Relaxed structures from a DFT study of InGaZnO4 (R3m) with B on 6.25% of the Zn sites (7.7×10²⁰ cm⁻³); crystal with Ga and Zn in separate layers, periodic array of neutral dopants, at the undoped r2SCAN lattice

They can include metastable forms, forms that only their symmetry keeps from distorting, and reference structures, such as a clean host or a free molecule. Many lattices were held, and may come from another functional.

A doped cell (1 B, 16 Ga, 16 In, 64 O and 15 Zn atoms), relaxed in r2SCAN on the undoped crystal's lattice:
112
Lattice="-6.6213 3.8228 8.5883 6.6213 3.8228 8.5883 0 7.6456 -8.5883" pbc="T T T"
O 0 7.652 -6.051
O 0 3.875 -4.052
O -1.611 6.664 -4.053
O 1.611 6.664 -4.053
O -3.27 9.559 -4.135
O 0 9.581 -4.123
O 3.27 9.559 -4.135
In 0 7.652 -2.976
O -1.648 8.595 -1.954
O 1.648 8.595 -1.954
O 0 5.735 -1.624
B 0 5.732 -0.093
Zn -1.592 2.94 0.017
Zn 1.592 2.94 0.017
Zn -3.216 5.752 0.017
Zn 3.216 5.752 0.017
Zn -1.623 8.51 0.017
Zn 1.623 8.51 0.017
Zn -3.325 11.46 0.002
Zn 3.325 11.46 0.002
O -1.264 5.004 0.422
O 1.264 5.004 0.422
O 0 7.195 0.425
O 0 1.887 0.548
O -3.331 7.658 0.548
O 3.331 7.658 0.548
O -1.65 10.472 0.534
O 1.65 10.472 0.534
O -4.982 10.504 0.558
O 4.982 10.504 0.558
O -1.645 2.938 2.386
O 1.645 2.938 2.386
O -3.243 5.708 2.386
O 3.243 5.708 2.386
O -1.599 8.557 2.388
O 1.599 8.557 2.388
Ga 0 1.92 2.519
Ga -3.303 7.641 2.519
Ga 3.303 7.641 2.519
O -4.96 8.598 2.534
O 4.96 8.598 2.534
Ga -4.98 10.504 2.536
Ga -1.653 10.497 2.501
Ga 1.653 10.497 2.501
Ga 4.98 10.504 2.536
O -3.323 11.461 2.502
O 0 11.461 2.5
O 3.323 11.461 2.502
Ga -1.605 4.807 2.564
Ga 1.605 4.807 2.564
Ga 0 7.587 2.56
O 0 5.733 2.737
O -4.944 4.813 4.453
O -1.69 4.758 4.507
O 1.69 4.758 4.507
O 4.944 4.813 4.453
O -3.292 7.635 4.465
O 3.292 7.635 4.465
O 0 7.685 4.505
O -1.674 10.477 4.452
O 1.674 10.477 4.452
O 0 13.379 4.458
In 0 5.735 5.527
In -3.315 11.465 5.54
In 0 11.46 5.515
In 3.315 11.465 5.54
In -1.655 2.867 5.591
In 1.655 2.867 5.591
In -3.311 5.734 5.591
In 3.311 5.734 5.591
In -4.961 8.599 5.615
In -1.655 8.601 5.588
In 1.655 8.601 5.588
In 4.961 8.599 5.615
O -3.332 3.811 6.619
O 0 3.833 6.615
O 3.332 3.811 6.619
O -4.968 6.699 6.635
O -1.648 6.686 6.614
O 1.648 6.686 6.614
O 4.968 6.699 6.635
O -3.318 9.554 6.635
O 0 9.581 6.618
O 3.318 9.554 6.635
O -1.659 12.422 6.572
O 1.659 12.422 6.572
Zn -1.646 12.429 8.546
Zn 1.646 12.429 8.546
Zn 0 3.818 8.58
Zn -1.66 6.693 8.579
Zn 1.66 6.693 8.579
Zn 0 9.573 8.588
O 0 5.735 9.139
O -3.342 5.759 9.123
O 3.342 5.759 9.123
O -1.692 8.617 9.123
O 1.692 8.617 9.123
O 0 11.485 9.145
Ga -3.322 5.744 11.09
Ga 0 5.734 11.1
Ga 3.322 5.744 11.09
O -1.662 6.694 11.091
O 1.662 6.694 11.091
Ga -1.67 8.607 11.09
Ga 1.67 8.607 11.09
O 0 9.571 11.092
Ga 0 11.485 11.125
In -1.662 6.694 14.102
In 1.662 6.694 14.102
In 0 9.563 14.127
O 0 7.65 15.159
Zn 0 7.636 17.133

A doped cell (1 B, 16 Ga, 16 In, 64 O and 15 Zn atoms), relaxed in r2SCAN on the undoped crystal's lattice:
112
Lattice="-6.6213 3.8228 8.5883 6.6213 3.8228 8.5883 0 7.6456 -8.5883" pbc="T T T"
O -0.01 7.659 -6.062
O -3.265 9.584 -4.157
O -0.009 3.888 -4.052
O -1.633 6.677 -4.085
O 1.594 6.665 -4.052
O 3.318 9.536 -4.106
O -0.052 9.588 -4.127
In -0.022 7.685 -3.03
O -1.684 8.598 -1.975
O 1.63 8.603 -1.979
O -0.125 5.806 -1.699
B -0.45 5.994 -0.328
Zn -1.585 2.942 -0.014
Zn 1.665 2.908 0.008
Zn 3.28 5.706 0.008
Zn -3.32 5.783 -0.008
Zn 1.626 8.503 -0.014
Zn -1.702 8.585 -0.008
Zn -3.331 11.451 0.006
Zn 0.009 11.458 -0.001
O -1.358 5.097 0.273
O -0.127 7.229 0.273
O 0.016 1.91 0.539
O 3.32 7.632 0.539
O -1.654 10.487 0.545
O 1.655 10.46 0.529
O 4.967 10.512 0.544
O 1.7 4.753 0.586
O -3.365 7.677 0.552
O -4.988 10.504 0.564
O -1.637 2.991 2.335
O 1.558 8.524 2.335
O -3.233 5.71 2.386
O -1.595 8.547 2.386
Ga 0.004 1.931 2.507
Ga 1.677 4.766 2.483
Ga -3.306 7.643 2.516
Ga 3.296 7.633 2.507
O 4.95 8.604 2.526
Ga -4.989 10.505 2.538
Ga -1.651 10.489 2.518
Ga 1.642 10.484 2.486
Ga 4.963 10.514 2.516
O -3.323 11.432 2.533
O -0.005 11.458 2.495
O 3.305 11.472 2.498
O 1.662 2.843 2.55
Ga -1.601 4.831 2.641
O 0.016 5.725 2.596
O 3.335 5.74 2.55
Ga -0.019 7.573 2.641
O -4.962 8.599 2.562
O 1.655 10.46 4.431
O -4.926 4.811 4.463
O -1.666 4.783 4.542
O 1.657 4.777 4.476
O 4.988 4.783 4.482
O -3.274 7.624 4.46
O -0.009 7.652 4.542
O 3.257 7.675 4.461
O -1.664 10.462 4.463
O 0.006 13.377 4.46
In 1.657 2.869 5.525
In 3.309 5.732 5.525
In -3.317 11.462 5.55
In -0.003 11.46 5.509
In 3.3 11.475 5.494
In -1.663 2.872 5.608
In -3.308 5.738 5.613
In 0.018 5.724 5.598
In -4.945 8.589 5.562
In -1.657 8.597 5.613
In 1.647 8.605 5.608
In 4.921 8.601 5.558
O -3.335 3.809 6.625
O 0.012 3.81 6.624
O 3.314 3.821 6.597
O -4.973 6.708 6.613
O -1.652 6.688 6.648
O 1.672 6.686 6.624
O 4.951 6.711 6.609
O -3.33 9.554 6.613
O 0 9.585 6.625
O 3.299 9.584 6.613
O -1.65 12.408 6.589
O 1.659 12.422 6.558
Zn 1.619 12.445 8.531
Zn 3.31 3.823 8.562
Zn -1.658 6.691 8.621
Zn 1.669 6.687 8.587
Zn 0.005 9.584 8.594
Zn -1.661 12.425 8.559
O -3.31 5.707 9.15
O 0.015 5.726 9.14
O 3.356 5.76 9.117
O -1.631 8.614 9.15
O 1.678 8.614 9.133
O -0.004 11.492 9.152
Ga -3.309 5.715 11.115
Ga 0.002 5.733 11.103
Ga 3.329 5.76 11.075
O -1.656 6.69 11.088
O 1.662 6.7 11.083
Ga -1.638 8.61 11.115
Ga 1.678 8.61 11.106
O 0.025 9.586 11.121
Ga -0.005 11.492 11.126
In -1.651 6.687 14.138
In 1.661 6.697 14.097
In 0.002 9.566 14.138
O 0.017 7.649 15.178
Zn -0.004 7.65 17.147
